Computed values

Rb2CoS3 (space group C2/m) (compare: mixture) was studied in DFT (LDA), where its V_LDA equals 25.28 Å3/atom, its energy of formation ΔE_f (DFT-LDA) equals -0.745 eV per atom and its largest magnetic moment on any atom from DFT-LDA equals 0.37 Bohr magnetons. Ba2Zn3Ga (space group P6/mmm) was studied in DFT-r2SCAN, where its volume per atom equals 29 Å3/atom. Within r2SCAN+rVV10, Sr4Ni11O25 (space group P-1) is found to have an E_form of -1.5 eV per atom. Within DFT-r2SCAN, BeHfSe (space group R-3m) (spin polarisation off) is found to have a volume per atom of 19 Å3/atom. Within DFT-r2SCAN, SrCa2H4Te (space group P4/mmm) is found to have an E_form of -0.9 eV per atom. NaAl(PO4)F (space group C2/c) was studied in DD-RSH-CAM, where its computed E_g^dir − E_g (DD-RSH-CAM) equals 0.00 eV. LiTiVO4 (space group Cmc21) was studied in r2SCAN+U, where its volume per atom equals 10 Å3/atom. LiCoGeO4 (space group Imma) (spin polarisation off) was studied in r2SCAN+U, where its E_form equals -1.8 eV per atom. PrCr2Si2C (space group P4/mmm) was studied in DFT-PBE, where its volume per atom equals 14 Å3/atom. Gd3O2Cl5 (space group P2_1/m) was studied in r2SCAN+rVV10 (remark: the magnetic order is undecided), where its highest magnetic moment on any atom equals 6.85 Bohr magnetons, its volume magnetization μ_0M equals 0.00 T and its magnetic energy difference ΔE = E_other − E_FM (lowest-energy other order) equals -2 meV per magnetic atom. Al2CrSe4 (space group P4_2/mnm) was studied in DFT-HSE06, where its computed smallest direct gap equals 3.00 eV. Within DFT-r2SCAN, Heusler Ni2CuSn is found to have an E_form of -0.1 eV per atom. Within r2SCAN+rVV10, ordered InSb0.25As0.75 (space group Pmn2_1) is found to have a volume per atom of 30 Å3/atom. Within r2SCANh, LiBO2 (space group R3) is found to have a volume per atom of 11 Å3/atom. Experimentally, LiBO2 (P21/c) has a volume of 9.26 Å³/atom (diffraction). Cr2O3F (space group Amm2) was studied in r2SCAN+U+rVV10, where its net spin moment equals 0.8 μB per atom. Within DFT-r2SCAN, CsAgTe (space group Pnma) is found to have an E_form of -0.8 eV per atom. Within r2SCAN+U, NiMnCl4 (space group P2_12_12) is found to have a density ρ of 3.38 g/cm³ and an energy relative to competing phases of 49 meV per atom. Within DFT-r2SCAN, Cs3RbAl4Cl16 (space group Pmn21) is found to have a density ρ of 2.49 g/cm³, an energy relative to competing phases of 0 meV per atom and a cohesive energy of 3.66 eV per atom. Within DFT-r2SCAN, Li2Mn3Cl2F8 (space group Cm) is found to have a net spin moment of 0.0 μB per atom. Within DFT-r2SCAN, LiMgIrO4 (space group Imma) is found to have an E_form of -1.8 eV per atom. Within r2SCAN+rVV10, Tl2Ag2SnS4 (space group Ibam) is found to have an E_form of -0.4 eV per atom. NaLiB2O4 (space group P2_1/c) (compare: mixture) was studied in DFT (LDA), where its V_LDA equals 9.23 Å3/atom and its energy of formation ΔE_f (DFT-LDA) equals -2.559 eV per atom. Within r2SCANh, Cu2BeSiTe4 (space group I-42m) is found to have a net spin moment of 0.0 μB per atom. Within DFT-r2SCAN, Li3MgOsO5 (space group C2/c) is found to have a computed smallest direct gap of 1.40 eV.